## Cr2CuNi in P4/mmm, No. 123
GGA-PBEsol results
unit-cell edge length a: 3.418 Å
unit-cell parameter c: 3.815 Å
mass per unit volume: 8.428 g/cc
nearest-neighbor distance averaged over all atoms: 2.417 Å

## O6Pb2TiZr in P4/mmm, No. 123
GGA-PBEsol results
remark: doubtful
average electron effective mass: 0.74 m₀

## Ag3Cu in Pmmn, No. 59
MACE-MPA-0 (machine-learned potential) results
bulk modulus: 91 GPa

## GeAs2O7 in P63/m, on the lattice of SiAs2O7
DD-r2SCANH results
theoretical band-gap energy: 7.08 eV

## Li2O in Pnma, No. 62, +1.5% (100) biaxial strain
GLLB-SC results
theoretical band-gap energy: 9.21 eV
experiment: unstrained Li2O (Fm-3m): band gap = 8.0 eV (single crystal)

## Cu2IrNi in I4/mmm, No. 139
PET-OMat-S (machine-learned potential) results
elastic stiffness constant C44: 91.28 GPa
Poisson's ratio (Hill): 0.360
longitudinal sound velocity v_l (polycrystalline): 4.611 km s⁻¹
S-wave velocity of the polycrystalline material: 2.156 km s⁻¹
Debye characteristic temperature from elastic data: 312.8 K

## C11H20N2O3 in P1, at 4 GPa
rVV10 results
cell volume per atom: 7.0 Å³ per atom
experiment: C11H20N2O3 (P1) at ambient pressure: volume = 8.64 Å³/atom (298 K, diffraction)

## MoRu2B4 in Immm, on the lattice of MoFe2B4
GGA-PBEsol results
nearest-neighbor distance averaged over all atoms: 1.918 Å
average Ru-site bond length (7 nearest neighbors): 2.144 Å

## Ag2GeS4Sr in Pmn21, No. 31
HSE results
unit-cell edge length a: 9.137 Å
unit-cell edge length b: 6.654 Å
unit-cell parameter c: 6.494 Å
mass per unit volume: 4.242 g/cc
nearest-neighbor distance averaged over all atoms: 2.383 Å
shortest bond length from S to its first coordination sphere: 2.199 Å
experiment: Ag2GeS4Sr (tetragonal, I-42m): density = 4.688 g/cm³ (calculated from X-ray cell)

## C6Ti5V in C2/m, No. 12, ε_biax = +1.5% in the (100) plane, all other strains zero
GFN1-xTB (tight binding) results
strain energy E_s: 8.165 meV atom⁻¹
mean biaxial stress (tension positive): 8.632 GPa

## NdCuIn3 in I4mm
MACE-MPA-0 (machine-learned potential) results
bulk modulus: 66 GPa

## Mn3PdPt2 in P3m1, No. 156, ferromagnetic (11-20) planes stacked antiferromagnetically
v2-sregTM results
magnetization M: 0.00 μ_B/atom

## TaNi2Si2 in I4/mmm
TM results
cell volume per atom: 12.6 Å³ per atom

## Li3NbO4 in P2/c, No. 13
GGA-PBEsol results
bulk modulus: 99 GPa

## ZrTi3B2 in P-1
HSE results
DOS near E_F (about ±0.4 eV): 0.434 states/eV per atom

## VWSiC3 in P3m1
GGA-PBEsol results
ΔE_f: 0.23 eV atom⁻¹

## Mn2Ni5Sb in I4/mmm, No. 139
SevenNet-0 (machine-learned potential) results
remark: doubtful: it relaxed to a cell whose proportions differ from the given one's by over 8%; without LO-TO splitting
highest Γ-point phonon frequency: 252 1/cm

## CsKSeTe in P3m1, No. 156, uniaxial strain ε = -1.2% along [11-20]
r²SCAN results
reciprocal of the direction-averaged inverse hole effective mass: 1.828 m₀
strain energy E_s: 0.330 meV atom⁻¹
uniaxial normal stress (compression negative): -0.181 GPa

## Hf5TiRh8In2 in P2/m, -2.4% biaxial strain in the (100) plane
GGA-PBEsol results
cell volume per atom: 16.3 Å³ per atom

## Co2FeNPt in P4/mmm, No. 123
HSE12s results
largest single-site spin moment (m_max): 3.402 μ_B

## WCoNi2Ge2 in P4mm
optPBE-vdW results
remark: doubtful: it includes the strain energy of another functional's geometry
ΔE_f: 0.06 eV atom⁻¹

## MgNi2Y in P63/mmc, No. 194
GGA-PBEsol results
cell volume per atom: 16.7 Å³ per atom

## CrLa2P4Ru3 in P-4m2, No. 115
LDA results
theoretical band-gap energy: 0.00 eV

## Sc2Ir3In2 in R3m
MACE-MPA-0 (machine-learned potential) results
cell volume per atom: 18.8 Å³ per atom

## LaLi2S4Y in I-4m2, No. 119
r²SCAN results
ΔE_f: -2.11 eV atom⁻¹

## MnPd2Co3 in C2/m
r²SCAN results
average Pd-site bond length (12 nearest neighbors): 2.652 Å

## Ag2CdS2Se2Si in C2, No. 5, uniaxial strain ε = +0.8% along [010]
HSE results
longest Cd bond length in the first coordination shell: 2.676 Å
mean strain normal to the load axis: -0.311 %

## As3Ga4InSb2 in Imm2, No. 44
MACE-MPA-0 (machine-learned potential) results
lowest zone-center optical phonon frequency (negative if imaginary): 43.76 1/cm

## C4CoCuN4Se4 in I-4, No. 82
r²SCAN results
DOS near E_F (about ±0.4 eV): 0.425 states/eV per atom
electron spin polarization in an energy window around E_F: -36.79 %
largest single-site spin moment (m_max): 2.611 μ_B

## S10SnTi4 in C2/m, No. 12
PET-OMAD-S+D3(BJ) (machine-learned potential) results
cell volume per atom: 17.8 Å³ per atom

## Ba2F2O2Pt in I4/mmm, No. 139, -1.2% (110) biaxial strain
r²SCAN results
cell volume per atom: 17.1 Å³ per atom

## Ni5Al6 in Immm, +2% biaxial strain in the (001) plane, other dimensions held
PET-OMat-S (machine-learned potential) results
strain energy E_s: 10.25 meV atom⁻¹
mean biaxial stress (tension positive): 6.101 GPa